Simulation summary

formula; symmetry; case; method; remark; result; measured
Pt3CoO6; Cmmm; at 8 GPa; GGA-PBEsol; not the ground state; largest spin moment on one atom 2.519 μB; -
CdI2-type VI2; P-3m1; -1.5% uniaxial strain along [1-100]; r2SCAN+rVV10; -; "largest spin moment on one atom 2.805 μB; energy relative to the unstrained cell 1.296 meV/atom; uniaxial stress, positive in tension -0.851 GPa"; -
O; P42/mnm; -; r²SCAN; -; largest spin moment on one atom 0.587 μB; -
Tl2RbGd3S6; C2/m; -; PBEsol+U+SOC; -; "largest spin moment on one atom 6.828 μB; largest orbital moment on one atom, in size 0.007 μB"; -
Ti6CoCuRh4; I4/mmm; -; r²SCAN; doubtful: two programs disagree under PBEsol; largest spin moment on one atom 1.632 μB; -
BaSrLaRuO6; R3; +3% uniaxial strain along [11-20], other dimensions held; GGA-PBEsol; not the ground state; "largest spin moment on one atom 1.675 μB; energy relative to the unstrained cell 8.242 meV/atom; uniaxial stress, positive in tension 5.755 GPa"; -
Mn2Sr2OTe2F2; I4/mmm; -1.5% uniaxial strain along [110]; PBEsol+SOC; -; "largest spin moment on one atom 4.124 μB; largest orbital moment on one atom, in size 0.002 μB"; -
AgCuF6; P312; +2.4% shear strain between [11-20] and [1-100]; SCAN+rVV10; -; largest spin moment on one atom 1.067 μB; -
IrRbF6; R-3m; -; LDA; -; largest spin moment on one atom 1.159 μB; -
Sr2IrNiO6; Fm-3m; -; TPSS; -; largest spin moment on one atom 1.709 μB; -
Fr2Mn2BrCl5; Amm2; +0.8% uniaxial strain along [100]; MVS; not the ground state; largest spin moment on one atom 4.546 μB; -
Pd7Co; Fm-3m; -; AM05; -; largest spin moment on one atom 0.000 μB; -
BaSr2NiO4; C2/c; -; r²SCAN; -; largest spin moment on one atom 1.371 μB; -
TiV2MoO6; R3; -1.2% biaxial strain in the (11-20) plane; HSE06; doubtful; largest spin moment on one atom 2.275 μB; -
MgVO3; Cmcm; -3% uniaxial strain along [001]; r²SCAN; -; "largest spin moment on one atom 0.787 μB; energy relative to the unstrained cell 8.365 meV/atom; uniaxial stress, positive in tension -6.455 GPa"; -
NiWO4; P2/c; -1% biaxial strain in the (001) plane; PBEsol+U; not the ground state; largest spin moment on one atom 1.768 μB; unstrained NiWO4 (P2/c): ordered moment = 2.25 μB (single crystal, for Ni, single-crystal neutron diffraction)
AlCuF6; R-3; -; HISS; -; largest spin moment on one atom 1.427 μB; -
Mn2SrNAs; Cmcm; on the lattice of CaMn2NAs; GGA-PBEsol; -; largest spin moment on one atom 1.754 μB; -
Ni4CaO8; R-3m; +1.5% biaxial strain in the (0001) plane; HSE06; -; largest spin moment on one atom 1.704 μB; -
Cr3VSe3S3; P1; -; PBEsol+SOC; not the ground state; "largest spin moment on one atom 2.967 μB; largest orbital moment on one atom, in size 0.027 μB"; -
FeGaLa2O6; R-3; -; optB88-vdW+SOC; not the ground state; "largest spin moment on one atom 3.932 μB; largest orbital moment on one atom, in size 0.021 μB"; -
MoKCs2BrF5; I4mm; +3% biaxial strain in the (001) plane; LDA; -; largest spin moment on one atom 2.517 μB; -
Co2As2O7; C2/m; at 15 GPa; PBEsol0; -; largest spin moment on one atom 2.666 μB; -
NiMg2O3; P-3m1; -; r2SCAN+rVV10; -; largest spin moment on one atom 1.670 μB; -
Ag3Ru; P-6m2; on the lattice of RuRh3; WC; doubtful; largest spin moment on one atom 0.368 μB; -
VLa2ZnO6; R-3; -; M06-SX; -; largest spin moment on one atom 0.979 μB; -
AlNiF6; C2/m; on the lattice of PtAlF6; HSE06; -; largest spin moment on one atom 0.970 μB; -
RuLaBa2O6; P-1; +1% biaxial strain in the (100) plane, other dimensions held; HSE06; not the ground state; "largest spin moment on one atom 1.899 μB; energy relative to the unstrained cell 2.776 meV/atom; mean in-plane stress, positive in tension 2.799 GPa"; unstrained RuLaBa2O6 (P-1): ordered moment = 1.96 μB (powder, for Ru, neutron diffraction)
RuSrTeO6; P312; at 10 GPa; vdW-DF2; -; largest spin moment on one atom 1.461 μB; -
TiCrSi3C5; P3m1; -0.5% biaxial strain in the (0001) plane; r2SCANh; -; "largest spin moment on one atom 2.048 μB; energy relative to the unstrained cell 0.845 meV/atom; mean in-plane stress, positive in tension -2.450 GPa"; -
MoLiRb2F6; Fm-3m; on the lattice of K2LiMoF6; r2SCAN+D3(BJ); -; largest spin moment on one atom 1.942 μB; -
FeFrF6; R-3; -; SCAN+rVV10; -; largest spin moment on one atom 2.374 μB; -